Calculated properties

CaSn2O5 [Cmcm, no. 63] by r2SCAN → mass density 5.172 g/cm3, ⟨d_NN⟩ 2.061 angstrom, lattice parameter a 3.950 angstrom, cell length b 10.81 angstrom, lattice parameter c 10.75 angstrom, mean distance between the Sn site and its first-shell neighbors 2.000 angstrom
dilithium peroxide [P-62m, no. 189] by PBE → mass density 2.278 g/cm3, ⟨d_NN⟩ 1.781 angstrom, lattice parameter a 5.384 angstrom, lattice parameter c 3.996 angstrom, average of the 6 shortest interatomic distances from the Li site 2.070 angstrom [experimental value: LiO (P63/mmc): density 2.31 g/cm³]
HfPtVTe6 [P3m1, no. 156] by PBE+D3(BJ) → mass density 8.478 g/cm3, ⟨d_NN⟩ 2.754 angstrom, lattice parameter a 3.899 angstrom, lattice parameter c 17.71 angstrom, average of the 6 shortest interatomic distances from the Pt site 2.665 angstrom
BaSrMoWO8 [I-4, no. 82] by PBEsol → mass density 5.668 g/cm3, ⟨d_NN⟩ 1.920 angstrom, lattice parameter a 5.505 angstrom, lattice parameter c 12.23 angstrom, average of the 8 shortest interatomic distances from the Sr site 2.626 angstrom
Au2O2Se [I4/mmm, no. 139] by PBEsol → mass density 11.85 g/cm3, ⟨d_NN⟩ 2.357 angstrom, lattice parameter a 3.676 angstrom, lattice parameter c 10.47 angstrom, average of the 4 shortest interatomic distances from the Au site 2.208 angstrom
CuMnV2Te7 [C2, no. 5] by PBEsol → mass density 6.200 g/cm3, ⟨d_NN⟩ 2.589 angstrom, lattice parameter a 7.213 angstrom, cell length b 11.86 angstrom, lattice parameter c 7.090 angstrom, interaxial angle β in the conventional cell 100.3 °
ordered Ga1.5In0.5O3 [R3, no. 146] by PBE → mass density 6.435 g/cm3, ⟨d_NN⟩ 1.978 angstrom, lattice parameter a 5.197 angstrom, lattice parameter c 13.90 angstrom, average of the 6 shortest interatomic distances from the In site 2.201 angstrom
barium digermanate [P-1, no. 2] by r2SCAN → mass density 6.051 g/cm3, ⟨d_NN⟩ 1.901 angstrom, lattice parameter a 5.643 angstrom, cell length b 5.733 angstrom, lattice parameter c 7.074 angstrom, average of the 6 shortest interatomic distances from the Ba site 2.670 angstrom
RbO4Cl [Cmcm] by PBEsol → mass density 2.590 g/cm3, ⟨d_NN⟩ 1.700 angstrom, lattice parameter a 7.996 angstrom, cell length b 7.257 angstrom, lattice parameter c 8.172 angstrom, average of the 8 shortest interatomic distances from the Rb site 2.970 angstrom [experimental value: RbO4Cl (Pnma): density 3.01 g/cm³]
PbHgTe2 [P3m1] by rVV10 → mass density 6.504 g/cm3, ⟨d_NN⟩ 2.958 angstrom, lattice parameter a 4.689 angstrom, lattice parameter c 8.889 angstrom, mean distance between the Te site and its first-shell neighbors 2.989 angstrom
lead titanium oxide [R3m, no. 160] by PBEsol → mass density 8.156 g/cm3, ⟨d_NN⟩ 1.993 angstrom, lattice parameter a 5.564 angstrom, lattice parameter c 6.905 angstrom, average of the 12 shortest interatomic distances from the Pb site 2.811 angstrom [experimental value: PbTiO3 (P4mm): density 7.9 g/cm³ (single crystal)]
HfTaSnO6 [Imm2] by r2SCAN → mass density 9.854 g/cm3, ⟨d_NN⟩ 2.147 angstrom, lattice parameter a 3.567 angstrom, cell length b 5.089 angstrom, lattice parameter c 10.66 angstrom, average of the 8 shortest interatomic distances from the Sn site 2.237 angstrom
VNbO4 [I-4m2, no. 119] by PBEsol → mass density 4.802 g/cm3, ⟨d_NN⟩ 1.970 angstrom, lattice parameter a 3.857 angstrom, lattice parameter c 9.662 angstrom, shortest interatomic distance involving V 1.973 angstrom
Gd2CuS4 [I4/mmm, no. 139] by PBEsol → mass density 6.108 g/cm3, ⟨d_NN⟩ 2.460 angstrom, lattice parameter a 4.334 angstrom, lattice parameter c 14.65 angstrom, average of the 9 shortest interatomic distances from the Gd site 2.997 angstrom
KScZr2O6 [P4/mmm, no. 123] by PBE → mass density 4.368 g/cm3, ⟨d_NN⟩ 2.200 angstrom, lattice parameter a 4.084 angstrom, lattice parameter c 8.262 angstrom, average of the 6 shortest interatomic distances from the Zr site 2.071 angstrom
Fe3GaN [Pm-3m] by PBEsol → mass density 8.357 g/cm3, ⟨d_NN⟩ 1.994 angstrom, lattice parameter a 3.682 angstrom, average of the 2 shortest interatomic distances from the Fe site 1.841 angstrom [experimental value: a = 3.797 Å (powder, X-ray diffraction)]